Calculated properties

| Compound | Symmetry | System | experiment | Theory | Result |
|---|---|---|---|---|---|
| La2BiO3Br3 | C2/m | - | - | r2SCAN | E_form -2.62 eV per atom |
| CoZn3O4 | P3m1 | - | - | r2SCAN | highest magnetic moment on any atom 2.36 Bohr magnetons; spontaneous magnetization 0.00 T; lowest energy among non-FM spin configurations, referenced to FM -65 meV per magnetic atom |
| Ga2PtIr2Y | Cmmm | - | - | r2SCAN | net spin moment 0.00 μ_B/atom |
| Cu3YO6 | C2/m | - | - | r2SCAN | E_form -1.35 eV per atom |
| CuMn2InTe4 | I-42m | transition: Néel | - | PBE force theorem, mean field | MFA Néel temperature from force-theorem J_ij 482 K |
| Fe2Mg2Li3N4 | C2 | - | - | r2SCAN+rVV10 | E_form -0.50 eV per atom |
| TiFeGe | Pnma | - | - | r2SCAN | bulk modulus 142 GPa |
| VNbZrB6 | P6mm | - | - | PBE | E_form -0.81 eV per atom |
| InMnK3Cl6 | R-3m | - | - | r2SCAN+U+rVV10 | net spin moment 0.00 μ_B/atom |
| BiLuO2Cl2 | R3m | - | - | r2SCAN+rVV10 | net spin moment 0.00 μ_B/atom |
| CuNa5O2S | P4/mmm | - | volume 18.84 Å³/atom (diffraction) | r2SCAN+rVV10 | cell volume per atom 18.1 A^3/atom |
| NiMgSe2 | P-3m1 | double counting: fixed, kelvin: 600 | - | PBEsol+DMFT at 600 K with a fixed double counting, paramagnetic | maximum persistent local moment μ_loc (one Cartesian component, paramagnetic DMFT) 1.0 Bohr magnetons; largest equal-time local moment along one axis in DMFT 1.26 Bohr magnetons |
| ZrYN2 | R-3m | - | - | derived from r2SCAN and from the RPA on formation and cohesion (on PBE's orbitals) | random-phase approximation (RPA) correction to the energy of formation 0.10 eV per atom |
| Sc2TiTaN5 | Cm | - | - | PBEsol | ρ_calc 6.24 g/cm3 |
| Bi9SnCd2Mg12Pm | P-1 | spin polarization neglected | - | r2SCAN | ρ_calc 5.71 g/cm3 |
| ZnNa2Se2 | Ibam | - | - | PBEsol | cell volume per atom 23.3 A^3/atom |